First-principles data

## Ti2TaGe in Fm-3m, #225
rVV10 results
average volume per atom: 16.4 A^3/atom

## PbZn3SSe3 in Pmm2, #25
DFT-r2SCAN results
average volume per atom: 25.2 A^3/atom

## BaInAlGe2 in P3m1, #156
DFT-HSE06 results
average volume per atom: 26.8 A^3/atom

## HfPdGa in P-6m2
r2SCAN+SOC results
average volume per atom: 16.9 A^3/atom
experimental value: HfPdGa (P-62c): volume = 16.99 Å³/atom (293 K, diffraction)

## Mg2GeO4 in Cmc21, #36, P = 5 GPa
BLYP results
average volume per atom: 9.7 A^3/atom
experimental value: Mg2GeO4 (Fd-3m) at ambient pressure: volume = 10.01 Å³/atom (diffraction)

## Li3ScAs2 in P-3m1, #164
optB88-vdW results
average volume per atom: 16.2 A^3/atom

## BeMg2Zn2Te5 in R3m, +1.2% uniaxial strain along [1-100]
DFT-PBEsol results
average volume per atom: 28.9 A^3/atom

## Ga2BP3 in P3m1, #156, (0001) in-plane biaxial strain of -2.25%
DFT-PBEsol results
average volume per atom: 16.5 A^3/atom

## NaAg2AuS2 in C2/m, #12
DFT-HSE06 results
average volume per atom: 28.2 A^3/atom

## Si2CGe in P63mc, #186, (0001) in-plane biaxial strain of -0.75%
GFN1-xTB (tight binding) results
average volume per atom: 16.4 A^3/atom

## Ga5NP3As in R3m
DFT (LDA) results
average volume per atom: 18.5 A^3/atom

## orthorhombic tridymite (SiO2) in C2221, #20, (100) in-plane biaxial strain of +1%
PET-OMAD-S+D3(BJ) (machine-learned potential) results
average volume per atom: 14.7 A^3/atom
experimental value: unstrained SiO2 (C2221): volume = 15.08 Å³/atom (diffraction)